Calculated properties

formula, symmetry, case, measured, method, V/N [Å³ per atom]
HfZrNbN3, P3m1, +3.6% biaxial strain in the (10-10) plane, -, DFT-PBE, 12.0
monoclinic P₂TeO₈, C2/m, -, -, PBE+D3(BJ), 12.8
monoclinic Ge₂OF₂, C2/m, "biaxial ε∥ = -1%, (001) plane", -, vdW-DF-cx, 15.3
cubic NbW, Pm-3m, -, -, SCAN, 16.7
trigonal MnFeNi, P3m1, -, -, PET-OMat-S (machine-learned potential), 10.7
monoclinic HfSi₃O₈, P2/m, -, -, DFT (LDA), 8.8
InGa2Al3N6, P31m, -, -, PBE+D3, 11.6
β-NaFeO2-type LISe, -, "biaxial ε∥ = -2%, (010) plane", -, r²SCAN+rVV10, 25.5
orthorhombic ordered Hf₀.₂₅Ti₀.₇₅Si₂, C222, "biaxial ε∥ = +2%, (001) plane", -, DFT-PBEsol, 14.8
Fe3Al, Fm-3m, -, -, PW91, 11.8
one-dimensional long-period superstructure PdCu₃, P4/mmm, external pressure of 4.5 GPa, PdCu3 (P4mm) at ambient pressure: volume 12.61 Å³/atom (diffraction), MEAM (force field), 11.7
ReO3-type tungstic oxide, -, uniaxially strained by -1% along [001], unstrained WO3 (P21/c): volume 13.24 Å³/atom (diffraction), DFT-PBEsol, 13.7
fluorite-type cobalt disilicide, Fm-3m, "biaxial ε∥ = +1.5%, (001) plane", unstrained CoSi2 (Fm-3m): volume 12.87 Å³/atom (diffraction), SevenNet-0 (machine-learned potential), 12.9
Si8C7Ge, Pm, -0.75% uniaxial strain along [010], -, DFT-PBEsol, 11.3
monoclinic GeSb₂S₂Te₂, Cm, external pressure of 0.5 GPa, -, DFT (LDA), 27.3
monoclinic HfVO₄, Pc, "biaxial ε∥ = -1%, (001) plane", -, PET-OMat-S (machine-learned potential), 10.8